First-principles data

GFN1-xTB (tight binding) predicts that Sn2Ge5Si (I-42m) (-2% biaxial strain in the (001) plane) has a V/N of 25 Å³ per atom.
DFT (PBEsol) gives cubic BiP (#216) a formation energy from the elements of 0.4 eV atom⁻¹.
HSE06 hybrid DFT gives a sheet of Bi2InSbTe6 (remark: doubtful) an ionisation energy of 5.5 eV.
DFT (PBE) predicts that orthorhombic CrFeHfGe$_2$ (#57) has a V/N of 14 Å³ per atom.
LDA+SOC gives rock-salt GeSe (#225) (remark: doubtful: so small a gap may close between the k-points) a calculated band-gap energy of 0.1 eV. Measurements on GeSe (Pnma) find a band gap of 1.2 eV (optical).
DFT (PBEsol) predicts that a sheet of As2S3 (-1% uniaxial strain in its plane, at right angles to a shortest lattice vector) has an electron affinity of 3.8 eV.
DFT (PBEsol) predicts that tetragonal CaHg$_2$Sb$_2$ (#139) (P = 4 GPa) has a V/N of 25 Å³ per atom.
rev-vdW-DF2 predicts that trigonal HfS$_2$ (#164) (fixed HfSe$_2$ cell) (remark: without LO-TO splitting) has a highest-frequency Γ mode without LO–TO splitting of 302 cm⁻¹. Measurements on unstrained HfS2 (P-3m1) find a highest zone-centre phonon of 338 cm⁻¹ (Raman at room temperature).
DFT (PBE) gives trigonal ScCu$_2$InO$_4$ (#164) an incompressibility of 127 GPa.
DFT (PBE) predicts that half-Heusler IrMnSb (+2.25% (111) biaxial strain) has a calculated band-gap energy of 0.0 eV.
DFT (PBEsol) gives T′-La2CuO4 (I4/mmm) (remark: doubtful) a D(E) averaged from about 0.2 eV below to about 0.2 eV above E$_F$ of 0.132 states/eV per atom.
DFT (PBE) gives trigonal Ag$_2$CdSn (#156) an incompressibility of 64 GPa.
PBE+D4 predicts that InGaPAs (Cm) (-1.5% biaxial strain in the (001) plane) has a calculated band-gap energy of 0.2 eV.
optB88-vdW gives cubic HfC (#225) (fixed TaC cell) a calculated band-gap energy of 0.0 eV.
BLYP predicts that Ta2VO6 (P42/mnm) (spins alternating (001) planes) (remark: doubtful: it includes the strain energy of another functional's geometry) has an energy relative to the ferromagnetically initialized configuration of -3.06 meV per V atom.
rev-vdW-DF2 predicts that monoclinic WMoS$_4$ (#6) has a V/N of 18 Å³ per atom.
PET-MAD-S 1.6+D3(BJ) (machine-learned potential) predicts that monoclinic WMoS$_3$Se (#8) (-1% (100) biaxial strain) has a strain energy of 3.353 meV/atom and a mean in-plane stress σ$_∥$ (positive = tensile) of -2.840 GPa.
GFN1-xTB (tight binding) gives WZ AlAs a V/N of 22 Å³ per atom. In experiments on AlAs (F-43m), the volume is 22.67 Å³/atom (diffraction).
DFT (PBEsol) gives trigonal InAlAsSb (#156) a C$_{44}$ of 20.87 GPa, a Poisson's ratio (Hill) of 0.292, a Vickers hardness (empirical model) of 3.965 GPa, a longitudinal wave speed c$_L$ in a polycrystal of 4.268 km s⁻¹, a speed of sound (shear waves, polycrystal) of 2.315 km s⁻¹ and a Θ$_D$ (elastic) of 251.2 K.
r2SCAN meta-GGA predicts that hexagonal W$_3$AlC$_2$ (#194) has a D(E) averaged from about 0.4 eV below to about 0.4 eV above E$_F$ of 0.656 states/eV per atom.
PBE+D3 gives trigonal Sn$_2$SSe$_3$ (#164) (-0.5% (0001) biaxial strain) an electron band mass of 0.32 m_0.
DFT (PBE) predicts that rhombohedral TaNb (#166) has a calculated band-gap energy of 0.0 eV.
r²SCAN+SOC predicts that rhombohedral ZrNbC$_2$ (#166) has a D(E) averaged from about 0.2 eV below to about 0.2 eV above E$_F$ of 0.308 states/eV per atom and an average Fermi velocity of 6.571 10⁵ m/s.
SevenNet-0 (machine-learned potential) gives NbVZn6 (P4/mmm) (remark: without LO-TO splitting) a highest-frequency Γ mode without LO–TO splitting of 232 cm⁻¹.
HSE03 gives monoclinic PdCrO$_2$ (#12) ([010] axis strained by +3%, remaining dimensions unchanged) a calculated band-gap energy of 0.0 eV. Measurements on unstrained PdCrO2 (delafossite, paramagnetic, R-3m) find a band gap of 0 eV (metallic, no gap).
LAK predicts that cubic Hf$_3$ZrN$_4$ (#221) has a D(E) averaged from about 0.2 eV below to about 0.2 eV above E$_F$ of 0.311 states/eV per atom.
PET-OMAD-S (machine-learned potential) predicts that TiTa4Ru5 (P4/mmm) has a G$_{VRH}$ of 75.06 GPa, a Hill Young's modulus E$_H$ of 204.5 GPa, a C$_{11}$ of 362.5 GPa, a C$_{12}$ of 154.8 GPa, a C$_{13}$ of 218.6 GPa and a C$_{33}$ of 317.8 GPa.
DFT (PBE) gives orthorhombic HfTiO$_2$S$_2$ (#65) (P = 4 GPa) a calculated band-gap energy of 0.0 eV.
DFT (PBEsol) predicts that KNbS3 (R3m) (remark: doubtful: the gap is so narrow that the bands may be inverted) has an electron band mass of 0.42 m_0.
GFN1-xTB (tight binding) predicts that tetragonal In$_3$P$_2$As (#119) (+1.6% (100) biaxial strain) has a strain energy of 4.230 meV/atom and a mean in-plane stress σ$_∥$ (positive = tensile) of 1.581 GPa.
r²SCAN+rVV10 gives Nb3Sb (Pm-3n) (+1% biaxial strain in the (111) plane) a D(E) averaged from about 0.2 eV below to about 0.2 eV above E$_F$ of 0.520 states/eV per atom.
DFT (PBEsol) predicts that tetragonal NiCu$_2$ (#139) (fixed PtCu$_2$ cell) (remark: doubtful) has a D(E) averaged from about 0.2 eV below to about 0.2 eV above E$_F$ of 0.654 states/eV per atom.